With GGA-PBEsol, we obtain for orthorhombic CFeIrTe (space group Pmn21, No. 31) a net magnetic moment μ of 0.0 μB/atom.
With vdW-DF-C09, we obtain for Fe3Si (space group Pm-3m) a net magnetic moment μ of 1.5 μB/atom. Experiment gives Fe3Si (D0_3, Fm-3m) a saturation moment per atom of 1.15 μB (polycrystal, 300 K, MPMS magnetometry).
Calculations on Co3Cu2 (space group P3m1) (-1% biaxial strain in the (0001) plane) with GGA-PBE yield a net magnetic moment μ of 0.9 μB/atom.
Calculations on tetragonal AlInMnNi (space group P4/mmm, No. 123) ((001)-plane biaxial strain: +3%) with WC yield a net magnetic moment μ of 0.7 μB/atom.
Calculations on trigonal CrN4Ru2W (space group P3m1, No. 156) with AM05 (remark: not the ground state; doubtful: differences from other cells or methods may come from unequal k-meshes, smearings or other settings) yield a net magnetic moment μ of 0.2 μB/atom.
With rev-vdW-DF2, we obtain for FePt (space group Pm-3m) (remark: not the ground state) a net magnetic moment μ of 1.7 μB/atom. When FePt (L1_0, P4/mmm) is measured, the saturation moment per atom is 1.7 μB (approximate value, magnetometry).
Calculations on orthorhombic Fe2O5Sr3 (space group Immm, No. 71) with LDA yield a net magnetic moment μ of 0.5 μB/atom.
With GGA-PBEsol, we obtain for trigonal AgNi (space group P3m1, No. 156) a net magnetic moment μ of 0.3 μB/atom.
Calculations on SrCu3Mn4O12 (space group Im-3) with PBE+U yield a net magnetic moment μ of 0.7 μB/atom.
With GGA-PBEsol, we obtain for tetragonal CaO6Ru2Sr (space group I-42m, No. 121) (P = 4 GPa) a net magnetic moment μ of 0.3 μB/atom.
Calculations on cubic CrGa2Mn (space group Fm-3m, No. 225) with GGA-PBEsol yield a net magnetic moment μ of 1.0 μB/atom.
With GGA-PBE, we obtain for tetragonal Co9Si4Y (space group I4/mcm, No. 140) a net magnetic moment μ of 0.4 μB/atom. As measured, Co9Si4Y (I4/mcm) has a net moment of 0.114 μB/atom (roughly, at 2 K, from an Arrott plot of magnetisation, on a polycrystal).